{"compound": "cobalt distannide", "space_group": "I4/mcm, #140", "system": "uniaxially strained by -3% along [110]", "method": "LDA", "computed energy gap [eV]": 0.00}
{"compound": "intermetallic MgYCu2", "space_group": "Fm-3m, #225", "method": "SevenNet-l3i5 (machine-learned potential)", "modulus of rigidity (Hill average) [GPa]": 23.79, "modulus of elasticity (Hill average) [GPa]": 64.29, "C11 [GPa]": 102.6, "C12 [GPa]": 56.80, "C44 [GPa]": 24.39, "VRH Poisson's ratio": 0.351}
{"compound": "indium monoselenide", "space_group": "I4/mmm, #139", "method": "r²SCAN+D3(BJ)", "near-Fermi-level density of states (DOS, window half-width ≈ 0.2 eV) [states/eV per atom]": 0.058, "energy relative to the R3m phase [meV per atom]": 45.99}
{"compound": "intermetallic La3Ni2Au2", "space_group": "C2/m, #12", "method": "PET-OMat-S (machine-learned potential)", "K_0 [GPa]": 66}
{"compound": "InAlBP3", "space_group": "Cm", "method": "r2SCAN", "V/N [Å³ per atom]": 18.6}
{"compound": "intermetallic NbCo2Ti", "space_group": "Fm-3m, #225", "method": "PBEsol", "K_0 [GPa]": 191}
{"compound": "KHI2", "space_group": "I4/mcm, #140", "system": "-1.5% biaxial strain parallel to (001)", "method": "PET-OMat-S (machine-learned potential)", "strain energy [meV per atom]": 1.402, "direction-averaged in-plane stress σ_ip (positive for tension) [GPa]": -0.407}
{"compound": "B2NP", "space_group": "I-42d, #122", "system": "under 1.5 GPa", "method": "LMBJ", "computed direct gap E_g,dir [eV]": 3.287}
{"compound": "CsBaAs (cesium barium arsenide)", "space_group": "P4/nmm, #129", "method": "PET-OMAD-S (machine-learned potential)", "modulus of rigidity (Hill average) [GPa]": 3.73, "modulus of elasticity (Hill average) [GPa]": 10.28, "C11 [GPa]": 25.97, "C12 [GPa]": 2.45, "C13 [GPa]": 11.60, "C33 [GPa]": 24.41}
{"compound": "NaLiSe2", "space_group": "P-6m2", "method": "HISS", "remark": "doubtful", "computed energy gap [eV]": 0.95}
{"compound": "Ga2O3", "space_group": "R-3", "system": "at 3 GPa", "expt.": "Ga2O3 (C2/m) at ambient pressure: volume 10.44 Å³/atom (273 K, diffraction)", "method": "PET-OMat-S+D3(BJ) (machine-learned potential)", "V/N [Å³ per atom]": 10.2}
{"compound": "CsRb2At3", "space_group": "P-3m1, #164", "method": "PBEsol", "conduction-band effective mass [m_e]": 0.27}
{"compound": "intermetallic ZrCu4ZnAl2", "space_group": "P4/mmm, #123", "method": "PBEsol", "near-Fermi-level density of states (DOS, window half-width ≈ 0.2 eV) [states/eV per atom]": 0.324, "modulus of rigidity (Hill average) [GPa]": 60.55, "modulus of elasticity (Hill average) [GPa]": 157.7, "C11 [GPa]": 229.5, "C12 [GPa]": 60.69, "C13 [GPa]": 109.6}
{"compound": "SrBi2O6", "space_group": "P-31m", "system": "at 3 GPa", "expt.": "SrBi2O6 (P-31m) at ambient pressure: a = 5.541, c = 5.34 Å (diffraction)", "method": "r2SCAN", "lattice parameter a [Å]": 5.544, "c-axis length [Å]": 5.219, "crystallographic density D_x [g cm⁻³]": 7.191, "average nearest-neighbor distance [Å]": 2.148, "minimum first-shell distance around O [Å]": 2.102, "longest center-to-vertex distance in the O coordination polyhedron [Å]": 2.102}
{"compound": "TaTiMo10", "space_group": "P-1", "method": "PBEsol", "remark": "without LO-TO splitting", "highest-frequency Γ mode without LO–TO splitting [cm^-1]": 287}
{"compound": "SrBiBS4", "space_group": "C2/m", "method": "r2SCAN", "crystallographic density D_x [g cm⁻³]": 4.345, "average nearest-neighbor distance [Å]": 2.190, "lattice parameter a [Å]": 14.46, "unit-cell parameter b [Å]": 6.200, "c-axis length [Å]": 7.600, "lattice parameter β (conventional cell) [deg]": 102.2}
{"compound": "intermetallic TaW5", "space_group": "Cmmm, #65", "system": "under 1.5 GPa", "method": "HSE06", "remark": "without LO-TO splitting", "highest-frequency Γ mode without LO–TO splitting [cm^-1]": 231}
{"compound": "LiSr2AgO4 (lithium strontium silver oxide)", "space_group": "P4/mmm, #123", "system": "uniaxially strained by +1.5% along [001]", "method": "r²SCAN+rVV10", "computed direct gap E_g,dir [eV]": 1.093}
{"compound": "SrIn2P2 (strontium indium phosphide)", "space_group": "R-3m, #166", "method": "r²SCAN+D3(BJ)", "computed direct gap E_g,dir [eV]": 0.631}
{"compound": "LaYIn2Sc4Te4", "space_group": "I4mm, #107", "method": "LDA", "near-Fermi-level density of states (DOS, window half-width ≈ 0.4 eV) [states/eV per atom]": 0.875}
{"compound": "LuScZnIn", "space_group": "I4/mmm", "system": "-1.5% biaxial strain in the (110) plane", "method": "HSE06", "V/N [Å³ per atom]": 21.7}
{"compound": "intermetallic Nb4VMo", "space_group": "P-3m1, #164", "method": "r²SCAN+SOC", "near-Fermi-level density of states (DOS, window half-width ≈ 0.2 eV) [states/eV per atom]": 1.262}
{"compound": "VPtAl", "space_group": "F-43m", "method": "r2SCAN", "largest normal-mode wavenumber at the simulation cell's Brillouin-zone center [cm^-1]": 358.3}
{"compound": "WMoSiGe3", "space_group": "Amm2", "method": "PBEsol", "aggregate compressional wave velocity V_P [km/s]": 6.377, "aggregate shear-wave velocity V_S [km/s]": 3.991, "Debye characteristic temperature from elastic data [K]": 536.9}
{"compound": "Sr2RuAgSi2 (strontium ruthenium silver silicide)", "space_group": "P-4m2, #115", "method": "HSE06", "computed energy gap [eV]": 0.00}
{"compound": "intermetallic ZrNi6Al", "space_group": "P4/mmm, #123", "method": "r2SCAN", "V/N [Å³ per atom]": 11.9}
{"compound": "intermetallic CaScAu2Ga2", "space_group": "P-3m1, #164", "system": "keeping the SrScAu2Ga2 lattice", "method": "PBEsol", "lowest zone-centre optic mode frequency (negative when imaginary) [cm^-1]": 59.49}
{"compound": "ordered Sr0.5Ca0.5Te", "space_group": "R-3m, #166", "method": "MACE-MPA-0 (machine-learned potential)", "heat of formation [eV per atom]": -1.72}
{"compound": "wurtzite beryllium sulfide", "system": "under 4.5 GPa", "method": "PET-OMat-S (machine-learned potential)", "remark": "without LO-TO splitting", "highest-frequency Γ mode without LO–TO splitting [cm^-1]": 632}
{"compound": "CaCdOS", "space_group": "P63mc", "system": "on the lattice of CaCdOSe", "method": "PBEsol", "static relative permittivity": 13.7}
{"compound": "orthorhombic tin monosulfide", "space_group": "Pnma, #62", "system": "uniaxially strained by +1% along [001]", "method": "PET-OMat-S (machine-learned potential)", "strain energy [meV per atom]": 0.028, "uniaxial stress (tension positive) [GPa]": 0.058}
{"compound": "ScIn2SbTe6", "space_group": "Pm", "method": "rVV10", "remark": "doubtful", "conduction-band effective mass [m_e]": 0.42}